Calculated properties

[DFT (PBEsol)] TiO2 (space group P3221, trigonal): volume = 20 Å³/atom [experiment: TiO2 (P42/mnm): volume 10.41 Å³/atom (diffraction)]
[PW91] ramsdellite MnO2(001) surface (space group Pnma, orthorhombic), 9.3-Å-thick slab (remark: not the ground state): largest spin moment on one atom = 2.808 μB
[WC] AlTi3C2 MAX phase (remark: doubtful: the average over energy may be far from the value at the Fermi level itself, and can even change the other way): density of states within about 0.4 eV of the Fermi level = 0.319 states/eV per atom
[vdW-DF] BN (space group P-6m2, hexagonal), sulfur on the nitrogen site (site 1 of 2), 1 out of 18: net spin moment of the cell = 1 μB
[DFT (PBEsol)] In2Al3P5 (space group Imm2), (100) surface, 8.0 Å film: electron affinity = 4.2 eV
[DFT (PBE)] BiSb3Se4Te2, 2D slab: computed band gap = 0.8 eV
[PBE+D3(BJ)] SbI3Cl8 (space group P-1), Se substituting for I (next to 2 I), 16.7% Se: net spin moment of the cell = 1 μB, largest spin moment on one atom = 0.178 μB
[DFT (PBE)] Au (space group Im-3m, cubic) (remark: doubtful): density of states within about 0.4 eV of the Fermi level = 0.281 states/eV per atom
[PET-MAD-S 1.6 (machine-learned potential)] Zn2HgCdMg4S8 (space group Cm, monoclinic): shear modulus (Hill average) = 21.43 GPa, Young's modulus (Hill average) = 57.63 GPa, highest zone-centre vibration of the computed cell = 363.6 cm⁻¹, energy of mixing from Mg2CdZnS4 and Mg2HgZnS4 in the Pm structure = 0.117 meV/atom
[DFT (PBE)] InSc3N4 (space group R-3m, rhombohedral), neutral indium vacancy, calculated in a cell of 32 atoms (remark: doubtful): net spin moment of the cell = 0.329 μB, largest spin moment on one atom = 0.036 μB
[DFT-LDA] Sb4S3Se3 (space group Pm, monoclinic), 2D slab, 1-layer slab: cleavage energy = 0.5 J/m2
[PBE+D3] GaTeCl (space group Pnnm, orthorhombic): computed smallest direct gap = 2.279 eV